Calculated properties

- Ba1 Bi1 Sb1 (C2/c, #15): GGA-PBEsol density of states within about 0.4 eV of the Fermi level 0.511 states/eV per atom, energy of mixing from BaBi2 and BaSb2 in the Fd-3m structure 4.335 meV/atom
- Al2 Au4 Mn1 (I4/mmm, #139), Cu at the Mn position, site fraction 1/4: LDA density of states within about 0.4 eV of the Fermi level 0.423 states/eV per atom, spin polarisation near the Fermi level -4.98 %, net spin moment of the cell 2.873 μB, largest spin moment on one atom 3.255 μB
- Li8 N2 Te1 (I4₁md, #109): HSEsol calculated widest gap near the Fermi level 3.394 eV, calculated gap between filled and empty levels 3.394 eV
- orthorhombic NiGe (Pnma), (010) surface, 6.9 Å film: r²SCAN density of states within about 0.4 eV of the Fermi level 0.493 states/eV per atom
- Ag1 O3 Se1 (P2₁/m, #11), isolated sheet, 2 monolayers: HSE06+D3(BJ) work function 6.2 eV
- PtPd5Ag4 (P4/mmm): HSE calculated band gap 0.0 eV
- Cr7 Se8 (C2/m, #12), neutral N in an interstitial position, calculated in a cell of 30 atoms: GGA-PBEsol largest shift of a host atom 0.601 Å
- Mg1 Pb2 S1 Se2 (Imm2, #44), In at the Pb position (site 2 of 2), with 25% indium: revTPSS calculated widest gap near the Fermi level 0.349 eV, calculated gap between filled and empty levels 0.000 eV
- AgCuIn2Se4 (I-42m), (100) surface, 14.8 Å film: HSE (remark: doubtful: it includes the strain energy of another functional's geometry) surface energy 0.8 J/m2
- K2LiBO3 (C2), neutral K vacancy (14-fold site), 28-atom cell: optB88-vdW net spin moment of the cell 1 μB, largest spin moment on one atom 0.164 μB
- Bi1 La1 Te1 Y1 (R3m, #160), neutral Y vacancy, 52-atom supercell, referenced to the pure elements: r²SCAN formation energy 1.8 eV
- K4InBr2Cl3 (C2/m): r2SCAN+D3(BJ) (remark: doubtful: it includes the strain energy of another functional's geometry) formation energy -2.0 eV/atom
- rhombohedral BaCeO3 (R-3c): MACE-MPA-0 (machine-learned potential) formation energy -3.3 eV/atom; vs experimental value: BaCeO3 (Pnma): formation enthalpy -1690 kJ/mol (298.15 K, solution calorimetry in HCl + KI)
- Hf2 S2 Se1 Ta1 Te5 Ti1 (Pm, #6): LDA density of states within about 0.4 eV of the Fermi level 0.457 states/eV per atom
- Ba2 Cu1 Ge3 (Fmmm, #69), neutral Cu-on-Ge antisite defect (site 1 of 2), calculated in a cell of 24 atoms: r²SCAN mean outward shift of the defect site's first shell of neighbours -0.024 Å, largest shift of a host atom 0.063 Å
- Be1 Te4 Zn3 (P4̄m2, #115), Sb at the Te position (next to 2 Be and 2 Zn), site fraction 1/16: PET-OMAD-S (machine-learned potential) substitution energy 1.3 eV
- Mg1 O8 V2 Zn2 (C2/m, #12): LDA hole mass (harmonic mean over directions) 1.395 m_e, energy of mixing from Mg3V2O8 and Zn3V2O8 in the R-3m structure -1.761 meV/atom
- YInAl2N4 (I-4), neutral Al vacancy (site 1 of 2), 40-atom cell: r2SCAN+rVV10 net spin moment of the cell 3 μB, largest spin moment on one atom 0.521 μB
- O2 Ta1(001) slab (P2₁/c, #14), slab thickness = 5.1 Å: HSE calculated smallest direct gap 1.630 eV; vs experimental value: O2 Ta1 (P42/mnm): band gap 0.3 eV (film, spectroscopic ellipsometry)
- Ru1 Sc2 Zn4(100) slab (P4/nmm, #129), slab thickness = 16.7 Å: r2SCAN+SOC density of states within about 0.2 eV of the Fermi level 0.242 states/eV per atom
- S3 Se1 Ta1 Tl3 (R3m, #160), neutral S vacancy, calculated in a cell of 32 atoms: HSE calculated widest gap near the Fermi level 1.216 eV, calculated gap between filled and empty levels 1.127 eV
- L12 VPd₃, K at the vanadium position, site fraction 1/8: GGA-PBEsol density of states within about 0.4 eV of the Fermi level 0.925 states/eV per atom, spin polarisation near the Fermi level 52.61 %, net spin moment of the cell 5.785 μB, largest spin moment on one atom 1.339 μB
- VOCl (Pmmn): rev-vdW-DF2 density of states within about 0.2 eV of the Fermi level 0.785 states/eV per atom, spin polarisation near the Fermi level 100 %, largest spin moment on one atom 1.870 μB; vs experimental value: ordered moment 1.3 μB (for V, roughly, at 2 K, by neutron diffraction, on a powder)
- In1 S2 Sc1(112̄0) slab (R3̄m, #166), slab thickness = 3.7 Å: TASK electron affinity 2.8 eV